DFT results

Q: What does r2SCAN, harmonic give for monoclinic LiAl(SeO4)2 (C2)?
A: The lowest optical phonon at Γ (negative if imaginary) by r2SCAN is 68 cm⁻¹, the highest phonon at Γ without the LO shift by r2SCAN is 980 cm⁻¹, the lowest phonon among the waves that double the cell (negative if imaginary) by r2SCAN is 31 cm⁻¹, the most imaginary phonon (negative, or 0 if there is none) by r2SCAN is 0 cm⁻¹, the top of the phonon spectrum by r2SCAN is 1010 cm⁻¹ and the mean phonon frequency by r2SCAN is 438 cm⁻¹.

Q: What does r2SCAN, harmonic give for KCN (P1)?
A: The lowest optical phonon at Γ (negative if imaginary) by r2SCAN is 30 cm⁻¹, the highest phonon at Γ without the LO shift by r2SCAN is 2173 cm⁻¹, the lowest phonon among the waves that double the cell (negative if imaginary) by r2SCAN is 14 cm⁻¹ and the top of the phonon spectrum by r2SCAN is 2218 cm⁻¹.

Task: estimate the r2SCAN, harmonic result for orthorhombic Ti3BO (Cmcm).
Answer: lowest optical phonon at Γ (negative if imaginary) by r2SCAN 184 cm⁻¹, highest phonon at Γ without the LO shift by r2SCAN 578 cm⁻¹, lowest phonon among the waves that double the cell (negative if imaginary) by r2SCAN 110 cm⁻¹, most imaginary phonon (negative, or 0 if there is none) by r2SCAN 0 cm⁻¹, top of the phonon spectrum by r2SCAN 593 cm⁻¹ and mean phonon frequency by r2SCAN 346 cm⁻¹

Q: What does r2SCAN, harmonic give for tetragonal Cr3S4 (I41/amd)?
A: The lowest optical phonon at Γ (negative if imaginary) by r2SCAN is 85 cm⁻¹, the highest phonon at Γ without the LO shift by r2SCAN is 362 cm⁻¹, the lowest phonon among the waves that double the cell (negative if imaginary) by r2SCAN is 50 cm⁻¹, the most imaginary phonon (negative, or 0 if there is none) by r2SCAN is 0 cm⁻¹, the top of the phonon spectrum by r2SCAN is 373 cm⁻¹ and the mean phonon frequency by r2SCAN is 243 cm⁻¹.

Q: What does r2SCAN, harmonic give for AlTi3O6 (P2/c)?
A: The lowest optical phonon at Γ (negative if imaginary) by r2SCAN is 99 cm⁻¹, the highest phonon at Γ without the LO shift by r2SCAN is 755 cm⁻¹, the lowest phonon among the waves that double the cell (negative if imaginary) by r2SCAN is 49 cm⁻¹, the most imaginary phonon (negative, or 0 if there is none) by r2SCAN is 0 cm⁻¹, the top of the phonon spectrum by r2SCAN is 755 cm⁻¹ and the mean phonon frequency by r2SCAN is 396 cm⁻¹.

Q: What does r2SCAN, harmonic give for LaPtAl (P-6m2)?
A: The lowest optical phonon at Γ (negative if imaginary) by r2SCAN is 82 cm⁻¹, the highest phonon at Γ without the LO shift by r2SCAN is 294 cm⁻¹, the lowest phonon among the waves that double the cell (negative if imaginary) by r2SCAN is -21 cm⁻¹, the most imaginary phonon (negative, or 0 if there is none) by r2SCAN is -21 cm⁻¹ and the top of the phonon spectrum by r2SCAN is 299 cm⁻¹.

Q: What does r2SCAN, harmonic give for ScRhP (P-62m)?
A: The lowest optical phonon at Γ (negative if imaginary) by r2SCAN is 63 cm⁻¹, the highest phonon at Γ without the LO shift by r2SCAN is 359 cm⁻¹, the lowest phonon among the waves that double the cell (negative if imaginary) by r2SCAN is 57 cm⁻¹, the most imaginary phonon (negative, or 0 if there is none) by r2SCAN is 0 cm⁻¹, the top of the phonon spectrum by r2SCAN is 373 cm⁻¹ and the mean phonon frequency by r2SCAN is 216 cm⁻¹.

Task: estimate the r2SCAN, harmonic result for WC-type VN (P-6m2).
Answer: lowest optical phonon at Γ (negative if imaginary) by r2SCAN 557 cm⁻¹, highest phonon at Γ without the LO shift by r2SCAN 605 cm⁻¹, lowest phonon among the waves that double the cell (negative if imaginary) by r2SCAN 297 cm⁻¹, most imaginary phonon (negative, or 0 if there is none) by r2SCAN 0 cm⁻¹, top of the phonon spectrum by r2SCAN 687 cm⁻¹ and mean phonon frequency by r2SCAN 478 cm⁻¹

Task: estimate the r2SCAN+rVV10, harmonic result for orthorhombic NdMo2O7 (Cmcm).
Answer: lowest optical phonon at Γ (negative if imaginary) by r2SCAN -34 cm⁻¹, highest phonon at Γ without the LO shift by r2SCAN 1055 cm⁻¹, lowest phonon among the waves that double the cell (negative if imaginary) by r2SCAN -52 cm⁻¹, most imaginary phonon (negative, or 0 if there is none) by r2SCAN -52 cm⁻¹ and top of the phonon spectrum by r2SCAN 1055 cm⁻¹

Task: estimate the r2SCAN, harmonic result for Al2SiO5 (Imm2).
Answer: lowest optical phonon at Γ (negative if imaginary) by r2SCAN 190 cm⁻¹, highest phonon at Γ without the LO shift by r2SCAN 1035 cm⁻¹, lowest phonon among the waves that double the cell (negative if imaginary) by r2SCAN 24 cm⁻¹, most imaginary phonon (negative, or 0 if there is none) by r2SCAN 0 cm⁻¹, top of the phonon spectrum by r2SCAN 1097 cm⁻¹ and mean phonon frequency by r2SCAN 527 cm⁻¹

Task: estimate the r2SCAN+rVV10, harmonic result for rhombohedral B6Sb (R-3m).
Answer: lowest optical phonon at Γ (negative if imaginary) by r2SCAN 173 cm⁻¹, highest phonon at Γ without the LO shift by r2SCAN 982 cm⁻¹, lowest phonon among the waves that double the cell (negative if imaginary) by r2SCAN 94 cm⁻¹, most imaginary phonon (negative, or 0 if there is none) by r2SCAN 0 cm⁻¹, top of the phonon spectrum by r2SCAN 1000 cm⁻¹ and mean phonon frequency by r2SCAN 609 cm⁻¹

Q: What does r2SCAN, harmonic give for cubic La3Sn (Pm-3m)?
A: The lowest optical phonon at Γ (negative if imaginary) by r2SCAN is 73 cm⁻¹, the highest phonon at Γ without the LO shift by r2SCAN is 100 cm⁻¹, the lowest phonon among the waves that double the cell (negative if imaginary) by r2SCAN is 23 cm⁻¹, the most imaginary phonon (negative, or 0 if there is none) by r2SCAN is 0 cm⁻¹, the top of the phonon spectrum by r2SCAN is 117 cm⁻¹ and the mean phonon frequency by r2SCAN is 72 cm⁻¹.

Q: What does r2SCAN, harmonic give for orthorhombic Fe8Rh3Pd (Immm)?
A: The lowest optical phonon at Γ (negative if imaginary) by r2SCAN is 101 cm⁻¹, the highest phonon at Γ without the LO shift by r2SCAN is 274 cm⁻¹, the lowest phonon among the waves that double the cell (negative if imaginary) by r2SCAN is 63 cm⁻¹, the most imaginary phonon (negative, or 0 if there is none) by r2SCAN is 0 cm⁻¹, the top of the phonon spectrum by r2SCAN is 286 cm⁻¹ and the mean phonon frequency by r2SCAN is 196 cm⁻¹.

Q: What does r2SCAN, harmonic give for tetragonal Hf2Ni9Ge (P4/mmm)?
A: The lowest optical phonon at Γ (negative if imaginary) by r2SCAN is 88 cm⁻¹, the highest phonon at Γ without the LO shift by r2SCAN is 273 cm⁻¹, the lowest phonon among the waves that double the cell (negative if imaginary) by r2SCAN is 49 cm⁻¹, the most imaginary phonon (negative, or 0 if there is none) by r2SCAN is 0 cm⁻¹, the top of the phonon spectrum by r2SCAN is 276 cm⁻¹ and the mean phonon frequency by r2SCAN is 182 cm⁻¹.

Task: estimate the r2SCAN+rVV10, harmonic result for Rb2PbAc6SnTe6 (Fm-3m).
Answer: lowest optical phonon at Γ (negative if imaginary) by r2SCAN 39 cm⁻¹, highest phonon at Γ without the LO shift by r2SCAN 140 cm⁻¹, lowest phonon among the waves that double the cell (negative if imaginary) by r2SCAN 29 cm⁻¹, most imaginary phonon (negative, or 0 if there is none) by r2SCAN 0 cm⁻¹, top of the phonon spectrum by r2SCAN 140 cm⁻¹ and mean phonon frequency by r2SCAN 85 cm⁻¹

Q: What does r2SCAN, harmonic give for triclinic K2Nb4O11 (P-1)?
A: The lowest optical phonon at Γ (negative if imaginary) by r2SCAN is -158 cm⁻¹, the highest phonon at Γ without the LO shift by r2SCAN is 854 cm⁻¹, the lowest phonon among the waves that double the cell (negative if imaginary) by r2SCAN is -153 cm⁻¹, the most imaginary phonon (negative, or 0 if there is none) by r2SCAN is -158 cm⁻¹ and the top of the phonon spectrum by r2SCAN is 875 cm⁻¹.

Q: What does r2SCAN, harmonic give for tetragonal NaBaAlWO6 (P4/nmm)?
A: The lowest optical phonon at Γ (negative if imaginary) by r2SCAN is 103 cm⁻¹, the highest phonon at Γ without the LO shift by r2SCAN is 904 cm⁻¹, the lowest phonon among the waves that double the cell (negative if imaginary) by r2SCAN is 62 cm⁻¹, the most imaginary phonon (negative, or 0 if there is none) by r2SCAN is 0 cm⁻¹, the top of the phonon spectrum by r2SCAN is 947 cm⁻¹ and the mean phonon frequency by r2SCAN is 354 cm⁻¹.

Task: estimate the r2SCAN, harmonic result for tetragonal Ca7La2Y2O9 (I4/mmm).
Answer: lowest optical phonon at Γ (negative if imaginary) by r2SCAN 39 cm⁻¹, highest phonon at Γ without the LO shift by r2SCAN 513 cm⁻¹, lowest phonon among the waves that double the cell (negative if imaginary) by r2SCAN 21 cm⁻¹, most imaginary phonon (negative, or 0 if there is none) by r2SCAN 0 cm⁻¹, top of the phonon spectrum by r2SCAN 513 cm⁻¹ and mean phonon frequency by r2SCAN 261 cm⁻¹

Q: What does r2SCAN, harmonic give for trigonal Mg6Ti8N7 (P-3m1)?
A: The lowest optical phonon at Γ (negative if imaginary) by r2SCAN is 42 cm⁻¹, the highest phonon at Γ without the LO shift by r2SCAN is 596 cm⁻¹, the lowest phonon among the waves that double the cell (negative if imaginary) by r2SCAN is 14 cm⁻¹, the most imaginary phonon (negative, or 0 if there is none) by r2SCAN is 0 cm⁻¹, the top of the phonon spectrum by r2SCAN is 597 cm⁻¹ and the mean phonon frequency by r2SCAN is 331 cm⁻¹.

Task: estimate the r2SCAN, harmonic result for trigonal Ti9PbSi2C6 (P-3m1).
Answer: lowest optical phonon at Γ (negative if imaginary) by r2SCAN 46 cm⁻¹, highest phonon at Γ without the LO shift by r2SCAN 668 cm⁻¹, lowest phonon among the waves that double the cell (negative if imaginary) by r2SCAN 24 cm⁻¹, most imaginary phonon (negative, or 0 if there is none) by r2SCAN 0 cm⁻¹, top of the phonon spectrum by r2SCAN 683 cm⁻¹ and mean phonon frequency by r2SCAN 371 cm⁻¹

Task: estimate the r2SCAN, harmonic result for cubic ZrOS.
Answer: lowest optical phonon at Γ (negative if imaginary) by r2SCAN 142 cm⁻¹, highest phonon at Γ without the LO shift by r2SCAN 579 cm⁻¹, lowest phonon among the waves that double the cell (negative if imaginary) by r2SCAN 90 cm⁻¹, most imaginary phonon (negative, or 0 if there is none) by r2SCAN 0 cm⁻¹, top of the phonon spectrum by r2SCAN 626 cm⁻¹ and mean phonon frequency by r2SCAN 302 cm⁻¹

In the lab, BP (zinc blende, F-43m) shows a highest zone-centre phonon of 794 cm⁻¹ (300 K, Raman scattering).
Task: estimate the r2SCAN, harmonic result for hexagonal BP (P63mc).
Answer: lowest optical phonon at Γ (negative if imaginary) by r2SCAN 87 cm⁻¹, highest phonon at Γ without the LO shift by r2SCAN 822 cm⁻¹, lowest phonon among the waves that double the cell (negative if imaginary) by r2SCAN 46 cm⁻¹, most imaginary phonon (negative, or 0 if there is none) by r2SCAN 0 cm⁻¹, top of the phonon spectrum by r2SCAN 822 cm⁻¹ and mean phonon frequency by r2SCAN 551 cm⁻¹

Task: estimate the r2SCAN, harmonic result for rhombohedral Sc2Zr2Ta7C9 (R-3m).
Answer: lowest optical phonon at Γ (negative if imaginary) by r2SCAN 40 cm⁻¹, highest phonon at Γ without the LO shift by r2SCAN 713 cm⁻¹, lowest phonon among the waves that double the cell (negative if imaginary) by r2SCAN 23 cm⁻¹, most imaginary phonon (negative, or 0 if there is none) by r2SCAN 0 cm⁻¹, top of the phonon spectrum by r2SCAN 713 cm⁻¹ and mean phonon frequency by r2SCAN 370 cm⁻¹

Q: What does r2SCAN, harmonic give for Sc10Ti13N27 (C2/m)?
A: The lowest optical phonon at Γ (negative if imaginary) by r2SCAN is -70 cm⁻¹, the highest phonon at Γ without the LO shift by r2SCAN is 711 cm⁻¹, the lowest phonon among the waves that double the cell (negative if imaginary) by r2SCAN is -113 cm⁻¹, the most imaginary phonon (negative, or 0 if there is none) by r2SCAN is -113 cm⁻¹ and the top of the phonon spectrum by r2SCAN is 726 cm⁻¹.

Q: What does r2SCAN, harmonic give for tetragonal Fe3Si4B (I4/mcm)?
A: The lowest optical phonon at Γ (negative if imaginary) by r2SCAN is 68 cm⁻¹, the highest phonon at Γ without the LO shift by r2SCAN is 594 cm⁻¹, the lowest phonon among the waves that double the cell (negative if imaginary) by r2SCAN is 7 cm⁻¹, the most imaginary phonon (negative, or 0 if there is none) by r2SCAN is 0 cm⁻¹, the top of the phonon spectrum by r2SCAN is 595 cm⁻¹ and the mean phonon frequency by r2SCAN is 300 cm⁻¹.

Q: What does r2SCAN, harmonic give for monoclinic Mg2NbN3 (P21/c)?
A: The lowest optical phonon at Γ (negative if imaginary) by r2SCAN is 97 cm⁻¹, the highest phonon at Γ without the LO shift by r2SCAN is 758 cm⁻¹, the lowest phonon among the waves that double the cell (negative if imaginary) by r2SCAN is 66 cm⁻¹, the most imaginary phonon (negative, or 0 if there is none) by r2SCAN is 0 cm⁻¹, the top of the phonon spectrum by r2SCAN is 786 cm⁻¹ and the mean phonon frequency by r2SCAN is 397 cm⁻¹.

Task: estimate the r2SCAN, harmonic result for cubic TaMn (Pm-3m).
Answer: lowest optical phonon at Γ (negative if imaginary) by r2SCAN 234 cm⁻¹, highest phonon at Γ without the LO shift by r2SCAN 234 cm⁻¹, lowest phonon among the waves that double the cell (negative if imaginary) by r2SCAN 103 cm⁻¹, most imaginary phonon (negative, or 0 if there is none) by r2SCAN 0 cm⁻¹, top of the phonon spectrum by r2SCAN 314 cm⁻¹ and mean phonon frequency by r2SCAN 208 cm⁻¹

Task: estimate the r2SCAN+rVV10, harmonic result for triclinic SnPO3Cl3 (P-1) (remark: relaxed again to a c axis 7% shorter than its try's).
Answer: lowest optical phonon at Γ (negative if imaginary) by r2SCAN 50 cm⁻¹, highest phonon at Γ without the LO shift by r2SCAN 1128 cm⁻¹, lowest phonon among the waves that double the cell (negative if imaginary) by r2SCAN 19 cm⁻¹, most imaginary phonon (negative, or 0 if there is none) by r2SCAN 0 cm⁻¹, top of the phonon spectrum by r2SCAN 1172 cm⁻¹ and mean phonon frequency by r2SCAN 362 cm⁻¹

Task: estimate the r2SCAN, harmonic result for calcite-type AlBO3.
Answer: lowest optical phonon at Γ (negative if imaginary) by r2SCAN 322 cm⁻¹, highest phonon at Γ without the LO shift by r2SCAN 1266 cm⁻¹, lowest phonon among the waves that double the cell (negative if imaginary) by r2SCAN 201 cm⁻¹, most imaginary phonon (negative, or 0 if there is none) by r2SCAN 0 cm⁻¹, top of the phonon spectrum by r2SCAN 1452 cm⁻¹ and mean phonon frequency by r2SCAN 616 cm⁻¹

When Ga2O3 (β, C2/m) is measured, the highest zone-centre phonon is 766.7 cm⁻¹ (298 K, Ag(10), highest Raman-active mode).
Task: estimate the r2SCAN, harmonic result for orthorhombic Ga2O3 (Immm).
Answer: lowest optical phonon at Γ (negative if imaginary) by r2SCAN 173 cm⁻¹, highest phonon at Γ without the LO shift by r2SCAN 729 cm⁻¹, lowest phonon among the waves that double the cell (negative if imaginary) by r2SCAN 82 cm⁻¹, most imaginary phonon (negative, or 0 if there is none) by r2SCAN 0 cm⁻¹, top of the phonon spectrum by r2SCAN 730 cm⁻¹ and mean phonon frequency by r2SCAN 376 cm⁻¹

Q: What does r2SCAN, harmonic give for trigonal HfCuAsSe (P3m1) (element: Cu)?
A: The lowest optical phonon at Γ (negative if imaginary) by r2SCAN is 105 cm⁻¹, the highest phonon at Γ without the LO shift by r2SCAN is 257 cm⁻¹, the lowest phonon among the waves that double the cell (negative if imaginary) by r2SCAN is 35 cm⁻¹, the most imaginary phonon (negative, or 0 if there is none) by r2SCAN is 0 cm⁻¹, the top of the phonon spectrum by r2SCAN is 282 cm⁻¹ and the mean phonon frequency by r2SCAN is 153 cm⁻¹.

Task: estimate the r2SCAN, harmonic result for tetragonal Nb2O3 (P4/m).
Answer: lowest optical phonon at Γ (negative if imaginary) by r2SCAN -278 cm⁻¹, highest phonon at Γ without the LO shift by r2SCAN 564 cm⁻¹, lowest phonon among the waves that double the cell (negative if imaginary) by r2SCAN -279 cm⁻¹, most imaginary phonon (negative, or 0 if there is none) by r2SCAN -279 cm⁻¹ and top of the phonon spectrum by r2SCAN 702 cm⁻¹